Calculated properties

DFT (PBEsol) predicts that neptunium nitride (Fm-3m) has a bulk modulus of 199 GPa.
DFT (PBEsol) gives CsRbCd₂SbP (P-3m1) a bulk modulus of 26 GPa.
r2SCAN meta-GGA gives Mn₃Pt₄Cu (P4/mmm) (remark: not the ground state; doubtful: it relaxed to a cell whose proportions differ from the given one's by over 8%) a bulk modulus of 184 GPa.
SevenNet-0+D3(BJ) (machine-learned potential) predicts that Rb4HfO4 (I-42m) has a bulk modulus of 12 GPa.
MACE-MPA-0 (machine-learned potential) predicts that Ag5RhPt2 (P3m1) has a bulk modulus of 124 GPa.
BEEF-vdW predicts that H2Zn2O3 (P-3m1) has a bulk modulus of 40 GPa.
DFT (PBEsol) gives Hf₂NbGa (Cmcm) (cell parameters taken from Hf₂NbAl) a bulk modulus of 123 GPa.
DFT (PBEsol) gives ZnB2O4 (I4/m) a bulk modulus of 59 GPa.
HSEsol predicts that V₂PdAu (P4/mmm) has a bulk modulus of 230 GPa.
MACE-MPA-0 (machine-learned potential) predicts that Nb₇Cr (I4/mmm) has a bulk modulus of 181 GPa.
HSE06 hybrid DFT predicts that HfRuIn₅ (P4/mmm) has a bulk modulus of 97 GPa.
Experiment gives FePd3 (atomically ordered cubic (Cu3Au type), Pm-3m) a bulk modulus of 188 GPa (single crystal, high-pressure single-crystal neutron diffraction). DFT (PBEsol) predicts that FePd₃ (I4/mmm) has a bulk modulus of 199 GPa.
MACE-MPA-0 (machine-learned potential) predicts that Ir5Ni3 (I-4m2) has a bulk modulus of 313 GPa.
DFT (PBEsol) predicts that Pt₂CuAl (Cmmm) has a bulk modulus of 219 GPa.
r2SCAN meta-GGA gives Ga₄GeSb₂Se (I-42m) a bulk modulus of 55 GPa.
DFT (PBEsol) predicts that SnC₂Si₁₃ (P-42m) has a bulk modulus of 103 GPa.